When YNiCu [P-6m2] is calculated with r2SCAN meta-GGA, the mean atomic volume is 17.6 A^3/atom. When CuGa3As2Se2 [P-4m2] (at 1.5 GPa) is calculated with r2SCAN meta-GGA, the mean atomic volume is 21.9 A^3/atom. We ran r2SCAN+D4 on BaSr3Te4 [P4/mmm] and found that its mean atomic volume is 39.0 A^3/atom. We ran r2SCAN+SOC on In2AlAsSb2 [P3m1] ((0001) in-plane biaxial strain of +1%) and found that its mean atomic volume is 31.4 A^3/atom. When Ti2WAl3 [R-3m] is calculated with SevenNet-l3i5 (machine-learned potential), the mean atomic volume is 16.4 A^3/atom. We ran r2SCAN meta-GGA on V3SnN [Pm-3m] and found that its mean atomic volume is 12.9 A^3/atom. When VW2C2N [Amm2] is calculated with HISS, the mean atomic volume is 9.6 A^3/atom. When strontium sulphate [I4_1/amd] is calculated with DFT-LDA, the mean atomic volume is 13.3 A^3/atom. As measured, SrSO4 (Pnma) has a volume of 12.79 Å³/atom (diffraction). When InGa4N5 [I-4m2] is calculated with DFT (PBEsol), the mean atomic volume is 12.1 A^3/atom. When YPt [Pm-3m] is calculated with r2SCAN meta-GGA, the mean atomic volume is 21.1 A^3/atom. When TaMo4 [I4/mmm] is calculated with rev-vdW-DF2, the mean atomic volume is 16.0 A^3/atom. We ran r2SCAN meta-GGA on TiTaCuC [R3m] and found that its mean atomic volume is 13.4 A^3/atom. We ran PET-OMat-S (machine-learned potential) on CsRb2KH4 [P4/mmm] ((001) in-plane biaxial strain of -4.5%) and found that its mean atomic volume is 26.2 A^3/atom. We ran DFT-LDA on YNiGe2 [R-3m] and found that its mean atomic volume is 16.8 A^3/atom. We ran AM05 on carborundum [P3m1] (-1.5% uniaxial deformation along [11-20]) and found that its mean atomic volume is 10.2 A^3/atom. In experiments on unstrained SiC (R3m), the volume is 10.35 Å³/atom (diffraction). When Ca2SiGeO6 [Fm-3m] is calculated with rigid-ion Morse (force field), the mean atomic volume is 10.1 A^3/atom. We ran rVV10 on AuC2N3 [Cmcm] and found that its mean atomic volume is 14.2 A^3/atom. We ran PET-OMat-S (machine-learned potential) on TiRuFeGe [F-43m] (-1.5% uniaxial deformation along [001]) and found that its mean atomic volume is 13.1 A^3/atom. We ran r2SCAN meta-GGA on V4SiSe8 [F-43m] and found that its mean atomic volume is 20.0 A^3/atom. When HfTiPd2W2 [Imm2] (+0.75% uniaxial deformation along [010]) is calculated with rev-vdW-DF2, the mean atomic volume is 17.0 A^3/atom. We ran DFT (PBEsol) on Ga3AlP2Sb2 [R3m] and found that its mean atomic volume is 24.3 A^3/atom. We ran SevenNet-0 (machine-learned potential) on Sc2HfSe4 [Cmmm] and found that its mean atomic volume is 22.7 A^3/atom. When Mg3Hf4Zr2N3 [P-1] is calculated with HSE06 hybrid DFT, the mean atomic volume is 17.5 A^3/atom. We ran TM on Rb2ZnGeTe4 [I-42m] and found that its mean atomic volume is 32.8 A^3/atom. We ran AM05 on Li2O [Fm-3m] and found that its mean atomic volume is 8.2 A^3/atom. When it is measured, the volume is 8.18 Å³/atom (diffraction). We ran DFT (PBEsol) on RbHgBiBr3Cl3 [P1] and found that its mean atomic volume is 35.8 A^3/atom. We ran mBEEF on rock-salt SrO [Fm-3m] (+1.5% uniaxial strain along [001]) and found that its mean atomic volume is 17.7 A^3/atom. As measured, unstrained SrO (Fm-3m) has a volume of 17.18 Å³/atom (diffraction). We ran rVV10 on BiSbSTe2 [Cm] (-2% uniaxial deformation along [010]) and found that its mean atomic volume is 31.7 A^3/atom. When MoCo2 [Cmcm] (at 20 gigapascals) is calculated with DFT (PBEsol), the mean atomic volume is 10.9 A^3/atom. When CuAu3Ag8 [C2/m] is calculated with DFT (PBEsol), the mean atomic volume is 16.3 A^3/atom. We ran HSE06 hybrid DFT on MgZn3S4 [R3m] and found that its mean atomic volume is 20.6 A^3/atom. When copper aluminum selenide [P3m1] is calculated with DFT-LDA, the mean atomic volume is 20.9 A^3/atom. In the lab, CuAlSe2 (I-42d) shows a volume of 21.54 Å³/atom (diffraction).